Calculated properties

| compound | symmetry | theory | remark | static permittivity | experimental value |
|---|---|---|---|---|---|
| rock-salt KBr | - | HSE06+D3 | - | 4.6 | static permittivity = 4.52 (4.2 K) |
| eulytine-type Bi₄Ge₃O₁₂ | - | revPBE+D3 | - | 17.3 | static permittivity = 16 (eulytine, single crystal) |
| cubic BaZrO₃ | - | revPBE | - | 97.3 | static permittivity = 40 (perovskite, ceramic) |
| KTiO(AsO4) | Pna21 | RPBE | - | 17.9 | static permittivity = 18 |
| Mn₄Nb₂O₉ | P3̄c1 | r2SCAN+rVV10, with HSE06's ε∞ | - | 18.2 | static permittivity = 16 (at microwave frequency) |
| Ba3NiTa2O9 | P-3m1 | HSE06 hybrid DFT | - | 26.8 | static permittivity = 23 (polycrystal, microwave permittivity) |
| chalcocyanite (CuSO₄) | - | r2SCAN+rVV10, with HSE06's ε∞ | - | 7.0 | static permittivity = 10.3 (298 K) |
| ilmenite-type MgTiO₃ | - | BLYP | - | 21.0 | static permittivity = 16 (ceramic, at 1 MHz) |
| CdI2-type CoBr₂ | - | r2SCAN+D4, with HSE06's ε∞ | - | 6.1 | - |
| α-CsCl | Pm3̄m | HSE06 hybrid DFT | - | 9.1 | static permittivity = 7.2 (table mostly at 300 K) |
| cubic SrGeO₃ | - | HSE06 hybrid DFT | - | 20.9 | static permittivity = 100 (perovskite, approximate, powder compact, capacitance at 100 kHz, decompressed high-pressure phase, far-IR reflectivity and capacitance) |
| trirutile CoTa₂O₆ | - | PBE+D3 | D3 may have made this false | 36.6 | static permittivity = 29 (microwave dielectric measurement) |
| corundum-type Mg₄Ta₂O₉ | - | DFT (PBEsol) | - | 12.5 | static permittivity = 11.5 (ceramic, at microwave frequency) |
| MgTa2O6 | P42/mnm | r2SCANh | - | 30.3 | static permittivity = 30.3 (ceramic, microwave frequency) |
| B2 TlBr | - | r2SCAN0 | - | 59.8 | static permittivity = 30 (B2, at 0.5 to 1 MHz) |
| rock-salt RbI | Fm3̄m | r2SCAN0 | - | 4.8 | static permittivity = 4.81 (NaCl type) |